DFT results

Sn₃S₂Te (P3̄m1), lattice parameters set to Pb₃S₂Te values by PBEsol -> N(E) within ~0.2 eV of E_F 0.015 states/eV per atom
WReSSe₃ (P3m1), under 4 GPa by PBE+D3(BJ) -> N(E) within ~0.2 eV of E_F 0.506 states/eV per atom, maximum atom-resolved spin moment 0.000 Bohr magnetons
GaAlTe₃ (C2/m) by PBE (remark: doubtful) -> N(E) within ~0.2 eV of E_F 0.120 states/eV per atom
Nb₃VC₂N₂ (R3m) by LAK -> N(E) within ~0.2 eV of E_F 0.495 states/eV per atom
Cr2PAs (Pmn21) by PBEsol -> N(E) within ~0.2 eV of E_F 1.061 states/eV per atom, electron spin polarization in an energy window around E_F 11.30 %, maximum atom-resolved spin moment 0.349 Bohr magnetons
Nb₃TaCN₃ (Pmm2), lattice parameters set to Nb₃VCN₃ values by rSCAN -> N(E) within ~0.2 eV of E_F 0.439 states/eV per atom
Cr4ZnSiC2 (P-6m2), +1.6% biaxial strain in the (0001) plane, other dimensions held by PBE -> N(E) within ~0.2 eV of E_F 0.721 states/eV per atom
RhCo (P6̄m2), (0001)-plane biaxial strain: +3%, cell clamped out of plane by PBEsol -> N(E) within ~0.2 eV of E_F 1.149 states/eV per atom, Fermi-surface average of v_F 3.417 10⁵ m/s, electron spin polarization in an energy window around E_F -14.95 %, maximum atom-resolved spin moment 1.998 Bohr magnetons, energy difference ΔE with respect to the unstrained lattice 37.40 meV per atom, average of the two in-plane principal stresses (tension taken as positive) 15.09 GPa
CuIn2 (I4/mmm) by LDA -> N(E) within ~0.2 eV of E_F 0.354 states/eV per atom, Fermi-surface average of v_F 12.28 10⁵ m/s
CaYAl₈ (Cmmm) by PBE -> N(E) within ~0.2 eV of E_F 0.538 states/eV per atom
NiAgIn (P3m1), uniaxially strained by +2% along [11̄00] by PBEsol -> N(E) within ~0.2 eV of E_F 0.474 states/eV per atom, energy difference ΔE with respect to the unstrained lattice 0.476 meV per atom, applied uniaxial stress (σ > 0 for tension) 0.276 GPa
In2GaTe2Se (Immm), at 2 GPa by LDA -> N(E) within ~0.2 eV of E_F 0.333 states/eV per atom
Fe₂Pd₃Ag₃ (P4mm), lattice parameters set to Fe₂Co₃Ag₃ values by PBEsol -> N(E) within ~0.2 eV of E_F 1.162 states/eV per atom, maximum atom-resolved spin moment 3.184 Bohr magnetons
NdAu2Si2 (I4/mmm) by PBEsol (remark: not the ground state) -> N(E) within ~0.2 eV of E_F 1.198 states/eV per atom, electron spin polarization in an energy window around E_F 76.35 %, maximum atom-resolved spin moment 3.065 Bohr magnetons
CdZnNI (R3m), lattice parameters set to MgZnNI values by LDA -> N(E) within ~0.2 eV of E_F 0.147 states/eV per atom
Pt2CuPb (Fm-3m), on the lattice of Pt2CuHg by LDA -> N(E) within ~0.2 eV of E_F 0.485 states/eV per atom, Fermi-surface average of v_F 7.607 10⁵ m/s
VSi (Amm2), uniaxially strained by -1% along [001] by PBEsol -> N(E) within ~0.2 eV of E_F 0.545 states/eV per atom, Fermi-surface average of v_F 4.460 10⁵ m/s
AgCu2Sn (P-6m2) by rSCAN -> N(E) within ~0.2 eV of E_F 0.395 states/eV per atom, Fermi-surface average of v_F 9.920 10⁵ m/s
SrHfSb₆ (Cm) by r2SCAN -> N(E) within ~0.2 eV of E_F 0.427 states/eV per atom
Cu3Au-type Ni₃Pt by PW91 -> N(E) within ~0.2 eV of E_F 1.609 states/eV per atom, electron spin polarization in an energy window around E_F -70.29 %, maximum atom-resolved spin moment 0.759 Bohr magnetons
TaSi3C2Ge2 (Pm), at 20 GPa by PBEsol -> N(E) within ~0.2 eV of E_F 0.226 states/eV per atom
Nb₂W₃ (C2/m) by PBE -> N(E) within ~0.2 eV of E_F 0.496 states/eV per atom
Au₂CuSn (Pmm2) by r²SCAN+rVV10 -> N(E) within ~0.2 eV of E_F 0.269 states/eV per atom
VNbO₄ (I4̄m2), (100)-plane biaxial strain: +1%, cell clamped out of plane by LDA -> N(E) within ~0.2 eV of E_F 0.640 states/eV per atom, electron spin polarization in an energy window around E_F 89.77 %, maximum atom-resolved spin moment 1.552 Bohr magnetons
TiCo₂Al (P4/mmm), -4.5% strain along [001], no Poisson relaxation by PBE -> N(E) within ~0.2 eV of E_F 0.579 states/eV per atom, Fermi-surface average of v_F 2.952 10⁵ m/s, electron spin polarization in an energy window around E_F 11.07 %, maximum atom-resolved spin moment 0.429 Bohr magnetons; vs measured: unstrained TiCo2Al (Fm-3m): ordered moment 0.35 μB (for Co)
iron platinum (Pm3̄m), lattice parameters set to FeNi values by PBE -> N(E) within ~0.2 eV of E_F 1.312 states/eV per atom, Fermi-surface average of v_F 3.601 10⁵ m/s, maximum atom-resolved spin moment 2.525 Bohr magnetons; vs measured: unstrained FePt (CuAuI type, P4/mmm): ordered moment 2.8 μB (for Fe, 300 K, ordered, moment parallel to c, neutron diffraction)
iridium ditelluride (C2/m) by PBE -> N(E) within ~0.2 eV of E_F 0.217 states/eV per atom
FePdGeSi (P21) by PBEsol (remark: doubtful) -> N(E) within ~0.2 eV of E_F 0.281 states/eV per atom
Co₃PdGeSi₃ (Pm) by revPBE -> N(E) within ~0.2 eV of E_F 0.442 states/eV per atom
Ta2VTiSi4 (Pmm2), +4.5% shear strain between [010] and [001] by LDA -> N(E) within ~0.2 eV of E_F 0.467 states/eV per atom, energy difference ΔE with respect to the unstrained lattice 12.28 meV per atom, shear component of the stress tensor 6.055 GPa
Ir₄ZrGa₃ (Im3̄m) by PBE -> N(E) within ~0.2 eV of E_F 0.643 states/eV per atom
AlTaCSi (R3m) by PBEsol -> N(E) within ~0.2 eV of E_F 0.260 states/eV per atom, Fermi-surface average of v_F 6.432 10⁵ m/s